First-principles data

Within HSE06, Al3ZnCa3Ge2 (P-62m, #189) is found to have a calculated energy band gap of 0.00 eV.
The (110) surface of La4As2TeS (Imma) (6.1 Å film) was studied in HISS, where its calculated energy band gap equals 0.00 eV.
Within r²SCAN, the (001) surface of Pd2Al (I4/mmm) (14.8 Å film) is found to have a calculated energy band gap of 0.00 eV.
Within HSE03, AlMgCa(10-10) surface (P-62m, #189) (20.3 Å thick film) is found to have a calculated energy band gap of 0.00 eV.
Within PBEsol+DMFT, Al3Co4Mn (R-3m, #166) is found to have a calculated energy band gap of 0.00 eV.
Within HSE06, Ge2Te (P2_1/m, #11) is found to have a calculated energy band gap of 0.00 eV.
neodymium oxybromide (NdOBr) (P4/nmm, #129) was studied in HSE06, where its calculated energy band gap equals 4.24 eV.
Within HSE06, CuCo2Ru(1 0 0) surface (I-4m2, #119) (7.0 Å thick film) is found to have a calculated energy band gap of 0.00 eV.
Zr3S2TeSe3 (P1) was studied in HSE06+D3(BJ), where its calculated energy band gap equals 0.87 eV.
Within HISS+SOC, the (110) surface of Ta2SnO6 (C2/m) (7.1 Å film) (remark: doubtful: the cells may differ in a second way, such as a distortion that only some of them made, so their differences needn't come from the stated change) is found to have a calculated energy band gap of 4.24 eV.
Sn3InAu4Cd4 (P-43m, #215) was studied in PBEsol, where its calculated energy band gap equals 0.00 eV.
Within r2SCAN+rVV10, AuAgZr4Hf2 (P4/mmm, #123) is found to have a calculated energy band gap of 0.00 eV.
Rb2TeO2F4(1 0 1) surface (I4/m, #87) (20.4 Å thick film) was studied in r2SCAN+D4, where its calculated energy band gap equals 4.10 eV.
Within HSE12s, Hf2MgS4(0 0 1) surface (C2/m, #12) (16.4 Å thick film) is found to have a calculated energy band gap of 0.00 eV.
A thin film exposing the (11-20) face of AgBaSi (with a thickness of about 11 Å, orientation given in the ordered crystal's own axes) was studied in r²SCAN, where its calculated energy band gap equals 0.00 eV.
Li6AsBi (Amm2, #38) was studied in B1WC, where its calculated energy band gap equals 0.84 eV.
A sheet of Bi2Te3 (Pnma) (2 layers) was studied in LDA, where its calculated energy band gap equals 0.75 eV. Experimentally, Bi2Te3 (rhombohedral tetradymite, R-3m) has a band gap of 0.14 eV (film, 10 layers, 300 K, ARPES).
Within TASK, ScKTeS (C2/m, #12) is found to have a calculated energy band gap of 1.57 eV.
Pt2Hf3Mg(0 1 0) surface (Pmc2_1, #26) (8.0 Å thick film) was studied in MS1, where its calculated energy band gap equals 0.00 eV.
strontium yttrium tantalate (Sr2YTaO6) (I4/m, #87) was studied in HSE06, where its calculated energy band gap equals 5.42 eV. Experiment gives Sr2YTaO6 (P21/c) a band gap of 4.7 eV (powder, diffuse reflectance).
Within HSE12s, BaPt3 (R-3m) is found to have a calculated energy band gap of 0.00 eV.
Within r²SCAN, InAu4Pd(1 0 0) surface (C2/m, #12) (8.7 Å thick film) is found to have a calculated energy band gap of 0.00 eV.
Within r²SCAN, ZnNiY2(1 1 0) surface (Fm-3m, #225) (4.8 Å thick film) is found to have a calculated energy band gap of 0.00 eV.
Within HSE06, Sn2CdZnCu4S8 (C2, #5) is found to have a calculated energy band gap of 1.37 eV.